double perovskite IrNaO6Sm2
functional: hybrid DFT (HSE06)
remark: 4f levels left out
theoretical band gap: 1.33 eV

In2O5Sn in Pnma, no. 62
functional: hybrid DFT (HSE06)
theoretical band gap: 2.56 eV

Ba7GdKO32Sr7 in P1, no. 1
functional: hybrid DFT (HSE06)
theoretical band gap: 4.61 eV

Al35EuN35O in P3m1, no. 156
functional: hybrid DFT (HSE06)
theoretical band gap: 2.13 eV

Cd2Se3Zn in Imm2, no. 44
functional: hybrid DFT (HSE06)
theoretical band gap: 1.65 eV
lab value: Cd2Se3Zn (alloy, P63mc): band gap 1.99 eV (295 K, photoluminescence)

LiGeB6 in Cmce
functional: r²SCAN+rVV10
theoretical band gap: 2.10 eV

orthorhombic perovskite cadmium hafnate, start: r²SCAN
functional: GW (G0W0 from r²SCAN)
theoretical band gap: 4.29 eV

YZnF5 in C2/c
functional: PBE0
theoretical band gap: 8.47 eV

Ag2KO4V in I4/mcm, no. 140
functional: hybrid DFT (HSE06)
theoretical band gap: 3.15 eV

As2CdTh in P3m1, no. 156
functional: hybrid DFT (HSE06)
theoretical band gap: 1.54 eV

Ag32O32PoS8Te7 in R3, no. 146
functional: r²SCANh
theoretical band gap: 1.82 eV

As4Cd2Ge in Pnma, no. 62
functional: DFT (r2SCAN)
theoretical band gap: 0.39 eV

Ba4S9Ta2 in C2/c, no. 15
functional: G0W0 with spin-orbit coupling
theoretical band gap: 2.64 eV

O6SnSr3 in P21/c, no. 14
functional: hybrid DFT (HSE06)
theoretical band gap: 4.39 eV

Cs2InAlO4 in C2221
functional: hybrid DFT (HSE06)
theoretical band gap: 4.48 eV

O11Ti5Tl2 in P21/m, no. 11
functional: r²SCAN+U+rVV10
theoretical band gap: 3.19 eV